Computed values

r2SCAN meta-GGA predicts that the (001) ordered NiGe$_{0.5}$Si$_{0.5}$ surface (P2$_{1}$/m) (5.8 Å thick film) (remark: doubtful: it includes the strain energy of another functional's geometry) has a surface energy of 1.47 J m⁻².
In the lab, HfO2 (phase not stated) shows an electron affinity of 2.7 eV. HSE06@PBE gives the (100) HfO$_{2}$ surface (P4$_{2}$/nmc) (3.6 Å thick film) an EA of 1.75 eV.
DFT (PBE) gives the (110) B2 ScAg surface (9.7 Å thick film) an average nearest-neighbor distance ⟨d$_{NN}$⟩ of 2.885 angstrom, a vertical distance between the film's topmost and bottommost nuclei of 7.256 angstrom and a smallest interatomic separation of 2.861 angstrom.
DFT-LDA gives ZrSnS$_{2}$Se$_{2}$ (Pm) a density of states within about 0.2 eV of the Fermi energy of 0.214 states/eV per atom.
HSE06@PBE predicts that a sheet of Sb4SeTe5 (C2/m) (2 layers) has an EA of 4.27 eV.
As measured, YAlO3 (P63/mmc) has a volume of 12.34 Å³/atom (diffraction). SevenNet-l3i5+D3(BJ) (machine-learned potential) predicts that YAlO3 (R-3c) has an average volume per atom of 10.2 Å3/atom.
DFT (PBE) gives the (010) surface of W2Co2BP (Pmn21) (11.7 Å film) (remark: doubtful: it includes the strain energy of another functional's geometry) a surface energy of 2.67 J m⁻².
DFT (PBEsol) gives Ga$_{4}$PN$_{3}$ (P$\bar{4}$3m) an a of 4.742 angstrom.
WC gives the (11-20) surface of wurtzite AlAs (P63mc) (4.0 Å film) (remark: doubtful: it includes the strain energy of another functional's geometry) a surface energy of 0.68 J m⁻².
In experiments on bulk SiHfO4 (amorphous), the band gap is 6.0 eV. HSE06@PBE gives the (100) surface of SiHfO4 (P4/nbm) (10.1 Å film) a calculated electronic band gap of 5.95 eV.
PET-OMat-S (machine-learned potential) gives a neutral vacant S site (site 3 of 4) in W$_{3}$S$_{4}$Se$_{2}$ (Cm) (27-atom cell, chemical potentials of the pure elements) (remark: doubtful: it includes the strain energy of another functional's geometry) an energy of formation of 3.09 eV.
DFT (PBE) predicts that the (100) CuIn$_{2}$PS$_{2}$ surface (I$\bar{4}$m2) (4.0 Å thick film) (remark: doubtful: it includes the strain energy of another functional's geometry) has a surface energy of 0.35 J m⁻².
SevenNet-l3i5 (machine-learned potential) gives the (001) CoFe surface (Imma) (4.0 Å thick film) a surface energy of 1.92 J m⁻².
SevenNet-0 (machine-learned potential) predicts that Y4TaSbNb2O16 (C2) has a ΔH$_{f}$ of -2.99 eV/atom.
DFT (PBEsol) predicts that the neutral H interstitial in MgCr$_{2}$O$_{4}$ (I4$_{1}$/amd) (28-atom host supercell) has a cell spin magnetic moment of 1 μ_B and a largest single-site spin moment (m$_{max}$) of 3.134 μ_B.
r2SCAN meta-GGA predicts that a neutral Zn vacancy in K4ZnP2 (R-3m) (28-atom cell, from the pure elements) has an energy of formation of 2.08 eV.
Measurements on Ni (Fm-3m) find a volume of 10.94 Å³/atom (diffraction). DFT (PBEsol) predicts that Ni has an average volume per atom of 10.4 Å3/atom.
SCAN gives a neutral Mo-on-Nb antisite in NbMoAl10 (R-3) (48-atom cell) a density of states within about 0.4 eV of the Fermi energy of 0.207 states/eV per atom.
In experiments on ZnO (P63mc), the volume is 11.80 Å³/atom (diffraction). MACE-MPA-0+D3(BJ) (machine-learned potential) gives ZnO (F-43m) an average volume per atom of 12.2 Å3/atom.
HSEsol gives SrCdF$_{4}$ (R$\bar{3}$m) a calculated electronic band gap of 6.19 eV.
HSE06@PBE gives CdZn$_{5}$Te$_{6}$ (P1) a calculated largest spacing between adjacent energy levels near the Fermi level of 1.831 eV and a calculated energy gap between occupied and unoccupied states of 1.831 eV.
r2SCAN+rVV10 predicts that a neutral N vacancy (site 8 of 8) in ZrGe2Si3N8 (Pm) (42-atom cell) (remark: doubtful) has a cell spin magnetic moment of 1 μ_B.
In experiments on AlF3 (R-3c), the volume is 10.92 Å³/atom (diffraction). rVV10 predicts that rhombohedral AlF$_{3}$ has an average volume per atom of 10.9 Å3/atom.
Experiment gives NiSi (Pnma) a work function of 4.84 eV. r2SCAN meta-GGA gives the (001) MnP-type NiSi surface (Pnma) (14.0 Å thick film) a WF of 4.50 eV.